Compound, Space group, Case, Theory, Remark, Result, expt.
TaCrC2 (tantalum chromium carbide), R-3m, at the lattice parameters of TaWC2, LDA, -, average nearest-neighbor distance 2.160 Å; average of the 6 shortest interatomic distances from the Cr site 2.139 Å, -
Sn3Ge3Si2, P3m1, -, SCAN, -, DOS near E_F (about ±0.2 eV) 0.048 states/eV per atom, -
MnCo2Pd, P4mm, -, PBEsol, -, DOS near E_F (about ±0.2 eV) 0.742 states/eV per atom; average Fermi velocity 3.045 10⁵ m/s; spin polarization around the Fermi energy -47.61 %; maximum local spin moment 3.429 Bohr magnetons, -
ReSSe, P-6m2, -, PBE+D3(BJ), -, volume 17.7 Å³ per atom, -
LiPdGa2 intermetallic, Fm-3m, pressure: 5 GPa, PBEsol, without LO-TO splitting, highest Γ-point phonon frequency 384 cm-1, -
Be4Se3S, P-43m, -3% biaxial strain in the (111) plane, LDA, -, calculated VBM–CBM gap 2.32 eV, -
Cu2In, Amm2, -, PBE+D3(BJ), -, DOS near E_F (about ±0.2 eV) 0.298 states/eV per atom, -
GdGa2AlO6 (gadolinium gallium aluminum oxide), R3, uniaxial strain ε = -1.5% along [0001], MACE-MPA-0 (machine-learned potential), -, strain energy 1.528 meV atom⁻¹; uniaxial stress σ (positive in tension) -3.064 GPa, -
monoclinic aluminum orthoniobate, C2/m, uniaxial strain ε = +1.2% along [100], revPBE, -, strain energy 1.064 meV atom⁻¹; uniaxial stress σ (positive in tension) 2.305 GPa, -
MgZnO2, R-3m, -, rigid-ion Morse (force field), -, Θ_D (elastic) 696.7 K, -
Sn3S2Se4, P-3m1, -, HSE06@PBE, -, calculated VBM–CBM gap 1.26 eV, -
ZrSiTe (zirconium silicon telluride), P4/nmm, -, PBE+D3(BJ), -, volume 20.5 Å³ per atom, volume = 21.58 Å³/atom (diffraction)
CdZn3O4, P1, -, MACE-MPA-0+D3(BJ) (machine-learned potential), -, volume 13.2 Å³ per atom, -
EuBi2O4Cl, P4/mmm, at the lattice parameters of EuBi2O4Br, PBE, -, magnetic moment 0.75 μB/atom, -
In3GaTe2Se2, F222, pressure: 1.5 GPa, PET-OMat-S (machine-learned potential), -, volume 28.6 Å³ per atom, -
2H-molybdenum(IV) telluride, -, pressure: 1 GPa, r2SCAN+rVV10, -, volume 25.1 Å³ per atom, MoTe2 (P63/mmc) at ambient pressure: volume = 24.96 Å³/atom (diffraction)